How well do first-principles methods describe vanadocene (C10H10V)?

Volume. Calculations give 9.32 Å³/atom with r²SCAN+rVV10. Experiment gives 9.88 Å³/atom (108 K, diffraction).